formula & space group & case & functional & remark & volume [Å³/atom] & lab value \\
\hline
C₁₄H₁₆N₂Te₆ & P1̄, no. 2 & at a pressure of 4 GPa & r²SCAN+D3(BJ) & - & 11.3 & - \\
YScPt2 & P4/mmm & - & DFT (PBEsol) & - & 18.9 & - \\
Co3CuSe4S4 & C2/m & - & r2SCAN meta-GGA & - & 17.1 & - \\
C₁₆H₁₀O₄S₁₀ & P1̄, no. 2 & at a pressure of 1 GPa & rVV10 & - & 12.5 & C16H10O4S10 (P-1) at ambient pressure: volume 13.41 Å³/atom (110 K, diffraction) \\
MgSc₄Co₅ & P4/mmm, no. 123 & - & MACE-MPA-0 (machine-learned potential) & - & 15.0 & - \\
FeCo₂Al₃ & I4/mmm, no. 139 & ordering with I4/mmm symmetry, 67% of pairs unlike & EAM (force field) & - & 13.1 & - \\
CoPt2NiAl4 & Cmmm & - & DFT (PBEsol) & - & 12.9 & - \\
TiMo₄Al & C2/m, no. 12 & under uniaxial strain of +1.5% in the [001] direction & EAM (force field) & - & 16.2 & - \\
ordered W₀.₅Mo₀.₅Pt & P4/mmm, no. 123 & - & r2SCAN meta-GGA & - & 15.3 & - \\
Ru₃Ga & Pm3̄m, no. 221 & - & r2SCAN meta-GGA & - & 13.8 & - \\
GeHfO₃ & R3m, no. 160 & - & HSE06 hybrid DFT & - & 13.9 & - \\
IrCo₃Ru & R3m, no. 160 & - & DFT (PBEsol) & - & 11.9 & - \\
GaAl₂Bi₃ & P3m1, no. 156 & - & DFT (PBEsol) & - & 31.9 & - \\
TaCo₆Cu & P4/mmm, no. 123 & under uniaxial strain of +3% in the [001] direction & DFT (PBEsol) & - & 11.4 & - \\
Na₄SO₅ & I4, no. 79 & - & MACE-MPA-0 (machine-learned potential) & - & 12.5 & - \\
Cs₂NaFeI₆ & P3̄m1, no. 164 & - & DFT-LDA & - & 36.8 & - \\
WMoIrCu & Pmm2, no. 25 & under uniaxial strain of +1% in the [010] direction & DFT (PBEsol) & - & 14.2 & - \\
HfPdAg & I4mm, no. 107 & under uniaxial strain of +1% in the [110] direction & vdW-DF2 & - & 19.5 & - \\
Zn₄Hg₃Se₃Te₄ & R3m, no. 160 & - & DFT (PBEsol) & - & 28.3 & - \\
BaFe₂Si & P6₃/mmc, no. 194 & - & HISS & doubtful: the cell isn't fully relaxed & 22.9 & - \\
Ir₃CuAl₃ & R3m, no. 160 & -2.4% biaxial strain parallel to (101̄0) & DFT (PBEsol) & - & 13.6 & - \\
WS2 & R-3m & - & GFN1-xTB (tight binding) & - & 16.5 & WS2 (R3m): volume 17.74 Å³/atom (diffraction) \\
SrSnO₃ & Imma, no. 74 & - & r2SCAN meta-GGA & - & 13.3 & SrSnO3 (Pnma): volume 13.07 Å³/atom (diffraction) \\
A15 Nb₃Ir & - & - & DFT (PBEsol) & - & 16.7 & volume 16.89 Å³/atom (diffraction) \\
RuCu₂Al₃ & P3̄m1, no. 164 & - & PET-OMat-S (machine-learned potential) & - & 13.3 & - \\
SrBiSbB2O7 & R3 & - & DFT (PBEsol) & - & 13.2 & - \\
Ti₂TaFe & P4/mmm, no. 123 & - & r2SCAN meta-GGA & - & 15.2 & - \\
Cd₄SSe₂Te & P4/mmm, no. 123 & - & PET-MAD-S 1.6 (machine-learned potential) & - & 23.7 & - \\
MgMnRh2 & R-3m & - & r2SCAN meta-GGA & - & 14.2 & - \\
Si₃CO₈ & C2, no. 5 & - & HSE06 hybrid DFT & - & 14.1 & - \\
Ba₂CoPtN & P4/mmm, no. 123 & at a pressure of 4 GPa & r²SCAN+rVV10 & - & 21.5 & - \\
Cu2PbTe3 & Imm2 & at 2 GPa & r2SCAN meta-GGA & - & 28.6 & - \\